Simulation summary

* rhombohedral CaPb3S2Se2 [R-3m]: DFT-PBE volume per atom 27.9 Å³/atom
* tetragonal BaSnO2S [P4/mmm], at 2 gigapascals: DFT-PBEsol volume per atom 17.5 Å³/atom
* TaNbS2Se2 [P3m1]: PBE+D3(BJ) volume per atom 20.0 Å³/atom
* 1T-SnSe2 [P-3m1], at 1 GPa: DFT (LDA) volume per atom 23.8 Å³/atom; vs expt.: SnSe2 (P-3m1) at ambient pressure: volume = 25.74 Å³/atom (diffraction)